DFT results

PBEsol run on RuCu2 [Immm, #71] finished: bulk modulus = 214 GPa
PBEsol+DMFT run on Ba2Ni2SnSbGe4 [Amm2, #38], on the lattice of Ba2Pt2SnSbGe4 finished: max. long-lived d moment (PM state) = 0.048 μB, largest instantaneous d-shell magnetic moment = 0.979 μB, quasiparticle mass renormalisation = 1.105
TPSSh run on GaAl5SbAs5 [P3m1, #156], -4.5% biaxial strain in the (0001) plane finished: average volume per atom = 22 Å3/atom
HSEsol run on TaTiSi2C4 [P3m1, #156] finished: bulk modulus = 215 GPa
HSE12s run on W2P3 [P-6m2, #187] (remark: without LO-TO splitting) finished: top zone-centre optical mode = 588 cm^-1
r²SCAN run on SrGeN2 [I-42d] finished: unit-cell edge length a = 5.647 Å, c lattice constant = 7.190 Å, calculated density = 5.455 g/cm3, average nearest-neighbor distance = 2.054 Å, average distance between Ge and its 4 nearest neighbours = 1.876 Å
DD-r²SCANH run on RbMgSbBr6 [P312, #149] finished: calculated energy gap = 5.0 eV
HSE06 run on RhMn [R-3m] (remark: not the ground state; doubtful) finished: average volume per atom = 12 Å3/atom; vs observed: RhMn (Pm-3m): volume = 14.20 Å³/atom (diffraction)
r²SCAN run on TiCu [Pmma, #51] finished: calculated density = 6.516 g/cm3, average nearest-neighbor distance = 2.608 Å, unit-cell edge length a = 4.327 Å, cell parameter along the b axis = 2.840 Å, c lattice constant = 4.621 Å, Cu-site bond length averaged over the 12 nearest neighbours = 2.711 Å; vs observed: TiCu (amorphous): density = 6.25 g/cm³
OFR2 run on YNi2Si2 [I4/mmm, #139], -1% biaxial strain in the (110) plane finished: N(E) within ~0.2 eV of EF = 0.590 states/eV per atom, E_strain = 2.421 meV atom⁻¹, avg. in-plane stress (+ = tension) = -2.437 GPa
HSE06 run on Ba2Cu [Amm2] (remark: doubtful: it includes the strain energy of another functional's geometry) finished: formation energy per atom = 0.1 eV atom⁻¹
OFR2 run on LaAuZn2Al [Imm2, #44] finished: calculated energy gap = 0.0 eV
B1WC run on In3GaP3Sb [Pmm2] finished: calculated energy gap = 0.5 eV
GAM run on CsK3S2 [P-4m2] finished: bulk modulus = 17 GPa
HISS+SOC run on Ca2ZnWO6 [I4/m, #87] (remark: without LO-TO splitting) finished: top zone-centre optical mode = 914 cm^-1
PBEsol run on NbNi2 [Immm, #71] finished: N(E) within ~0.2 eV of EF = 0.731 states/eV per atom, average electron speed at the Fermi level = 3.911 10⁵ m/s, GH = 68.21 GPa, modulus of elasticity (Hill average) = 185.4 GPa, VRH Poisson's ratio = 0.359, longitudinal wave speed cL in a polycrystal = 5.801 km/s